Calculated properties

[r2SCAN meta-GGA] PbSc2B2O7 (R32): calculated bandgap energy = 4.60 eV
[PBE+D3(BJ)] SnZnO2 (Pm), at 4 GPa: longest Zn–neighbour distance in the first coordination sphere = 2.110 Å, relative volume change = -6.271 %
[PET-OMat-S+D3(BJ) (machine-learned potential)] 1T-HfSe2, under biaxial strain of +1.5% in the (0001) plane: energy relative to the unstrained structure = 4.816 meV/atom, mean in-plane stress (negative in compression) = 2.047 GPa
[DFT (PBE)] GeSn2N4 (I-42d), at 16 GPa: cell volume per atom = 11.9 Å3/atom
[DFT-LDA] ordered Ga0.5Al1.5O3 (R3), under biaxial strain of -1.5% in the (0001) plane: softest optical mode frequency at q = 0 (negative if unstable) = 228.9 cm^-1
[SevenNet-0 (machine-learned potential)] InAl4BN6 (P3m1): single-crystal elastic constant C11 = -8056 GPa, single-crystal elastic constant C12 = 8495 GPa, single-crystal elastic constant C13 = 112.3 GPa, single-crystal elastic constant C33 = 414.4 GPa, single-crystal elastic constant C44 = -686.4 GPa
[MACE-MPA-0 (machine-learned potential)] Ti2NbN3 (C2/m): formation energy per atom = -1.52 eV atom⁻¹
[DFT-LDA] β-CuI (P6_3mc): softest optical mode frequency at q = 0 (negative if unstable) = 37.44 cm^-1
[DFT (PBEsol)] ordered Ge0.5Si0.5O2 (Cmmm), -2.4% strain applied along the [001] axis: calculated lowest direct bandgap = 3.289 eV
[PET-OMAD-S (machine-learned potential)] GeSSe (C2): formation energy per atom = -0.22 eV atom⁻¹
[DFT (PBE)] NiAs-type MoN (P6_3/mmc), -3% strain applied along the [1-100] axis: cell volume per atom = 9.9 Å3/atom [observed: unstrained MoN (P63mc): volume = 10.01 Å³/atom (diffraction)]
[vdW-DF-cx] GeSi6C (Cm): cell volume per atom = 17.9 Å3/atom
[DFT-LDA] WSiC2 (R3m): DOS near E_F (about ±0.2 eV) = 0.391 states/eV per atom, mean carrier speed at the Fermi energy = 3.427 10⁵ m/s
[PET-OMAD-S (machine-learned potential)] ZrSn2PtTe8 (C2/m): shear modulus (VRH average) = 12.24 GPa, E_Hill = 32.12 GPa, Poisson's ratio ν_H in the Hill approximation = 0.312, polycrystalline P-wave velocity = 2.501 km s⁻¹, transverse wave speed c_T in a polycrystalline solid = 1.307 km s⁻¹, θ_D^el = 140.4 K
[PET-OMat-S (machine-learned potential)] Li2HfCoP2 (P-4m2): compression modulus = 61 GPa
[DFT (PBEsol)] MoIr (R-3m): density ρ = 16.39 g/cc, average nearest-neighbor distance ⟨d_NN⟩ = 2.731 Å, lattice parameter a = 2.731 Å, lattice constant c = 13.56 Å, mean Ir-site bond distance (CN = 12) = 2.743 Å
[DFT-LDA] MgZnO2 (R-3m): calculated lowest direct bandgap = 3.245 eV [observed: MgZnO2 (alloy, P63mc): band gap = 4.5 eV (film)]
[r2SCAN meta-GGA] ordered Zr0.5Hf0.5TaSi (Amm2), 6 GPa: lattice parameter a = 4.578 Å, b lattice parameter = 3.683 Å, lattice constant c = 12.20 Å, density ρ = 11.11 g/cc, average nearest-neighbor distance ⟨d_NN⟩ = 2.587 Å, mean Hf-site bond distance (CN = 12) = 2.960 Å
[SevenNet-0 (machine-learned potential)] Sr2NCl (R-3m): cell volume per atom = 23.6 Å3/atom [observed: volume = 22.81 Å³/atom (diffraction)]
[DFT (PBE)] wurtzite CdS (P6_3mc): shear modulus (VRH average) = 17.20 GPa, E_Hill = 46.65 GPa, single-crystal elastic constant C11 = 78.57 GPa, single-crystal elastic constant C12 = 45.24 GPa, single-crystal elastic constant C13 = 37.76 GPa [observed: shear modulus = 15 GPa, Young's modulus = 42 GPa (hexagonal, polycrystal, 293 K), C11 = 90.7 GPa, C12 = 53.21 GPa (hexagonal, single crystal, 298 K), C13 = 46.15 GPa (wurtzite)]
[DFT (PBE)] MnNbCl6 (P-31m): largest local spin magnetic moment μ_spin = 4.490 μ_B
[DFT (PBE)] SnSiGe2 (Cm), Cm order with 44% unlike pairs: calculated bandgap energy = 0.00 eV
[r2SCAN meta-GGA] ordered GaTe0.5Se0.5, isolated sheet, uniaxial ε = +3% along the shortest lattice translation (remark: doubtful): ionization potential (IP) = 5.83 eV
[DFT (PBE)] ordered Sn0.5Ge0.5Bi2Te4, isolated sheet, +0.75% in-plane uniaxial strain perpendicular to the shortest lattice vector: ionization potential (IP) = 5.02 eV